compound  space group  system  functional  remark  result  lab value
hcp Co  P63/mmc  +2.4% biaxial strain in the (0001) plane  r2SCAN  doubtful: the result may have an error that comes from the set-up or the analysis; without LO-TO splitting  ω_max(Γ) 123 cm⁻¹  -
TiO2(B)  C2/m  -1% biaxial strain in the (001) plane  GFN1-xTB (tight binding)  -  atomic volume 10 Å³ per atom  unstrained TiO2 (P42/mnm): volume 10.40 Å³/atom (diffraction)
chromium molybdenum nitride CrMoN₂  No. 25  -  LDA  -  near-Fermi-level density of states (DOS, window half-width ≈ 0.2 eV) 0.601 states/eV per atom; mean Fermi speed 3.646 10⁵ m/s  -
ScInGeSiO₇  No. 1  -  LDA  -  calculated band gap Eg 3.3 eV  -
C40 CrSi₂  -  -0.75% biaxial strain in the (0001) plane  PBE  -  E(ε) − E(0) 1.970 meV per atom; average in-plane normal stress (+ tensile, − compressive) -3.242 GPa  -
Ti₃TaCo₁₂ intermetallic  No. 166  +1.2% biaxial strain in the (0001) plane  LDA  -  a-axis length 5.017 Å; length of lattice vector c 24.11 Å; volumetric mass density 9.780 g/cc; average nearest-neighbor distance ⟨dNN⟩ 2.466 Å; min. Ti–1NN distance 2.455 Å; longest Ti bond length in the first coordination shell 2.509 Å  -
Ag₄PdNiSn₂ intermetallic  No. 6  +1% biaxial strain in the (001) plane  SevenNet-0 (machine-learned potential)  -  E(ε) − E(0) 0.498 meV per atom; average in-plane normal stress (+ tensile, − compressive) 0.457 GPa  -
Li2AgCl3  Immm  +1.6% biaxial strain in the (100) plane  PBEsol  -  electron band mass 0.42 m_0  -
AuCdSn₂ intermetallic  No. 164  -1.5% biaxial strain in the (10-10) plane  r2SCAN  -  calculated band gap Eg 0.0 eV  -
hafnium platinum sulfide HfPtS₄  No. 10  +1.5% biaxial strain in the (100) plane  PBE+D3(BJ)  -  atomic volume 20 Å³ per atom  -
hafnium zirconium chloride HfZrCl₈  No. 3  +0.75% biaxial strain in the (001) plane  r2SCAN+D3(BJ)  -  longest Hf bond length in the first coordination shell 2.636 Å; relative change in the (001) interplanar spacing -0.291 %  -
TiTaRuCu intermetallic  No. 216  -  PBE  -  a-axis length 6.244 Å; volumetric mass density 10.73 g/cc; average nearest-neighbor distance ⟨dNN⟩ 2.704 Å; min. Cu–1NN distance 2.704 Å; longest Cu bond length in the first coordination shell 2.704 Å  -
Sr2HfZrO6  P4/mmm  -  LDA  -  formation energy from the elements -3.6 eV per atom  -
LiCuBi2S6  R3  -  PBEsol  -  a-axis length 6.520 Å; length of lattice vector c 17.12 Å; volumetric mass density 5.380 g/cc; average nearest-neighbor distance ⟨dNN⟩ 2.439 Å; min. S–1NN distance 2.361 Å; longest S bond length in the first coordination shell 2.788 Å  -
cesium vanadium bromide CsVBr₃  No. 194  +1.5% biaxial strain in the (10-10) plane  SevenNet-l3i5 (machine-learned potential)  not the ground state  lowest zone-center optical phonon frequency (negative if imaginary) 19.52 cm⁻¹  -
niobium nickel carbide Nb₆Ni₆C  No. 227  -  PBE  -  largest local spin magnetic moment μ_spin 0.000 μ_B  -